At the r2SCAN level, trigonal strontium metaniobate (space group P-31m, #162) shows a net magnetization of 0.00 μB per atom.
In the lab, CaBe2N2 (I4/mcm) shows a volume of 10.64 Å³/atom (diffraction). According to r2SCANh, tetragonal CaBe2N2 (space group I4/mcm, #140) has a cell volume per atom of 10.4 Å^3/atom.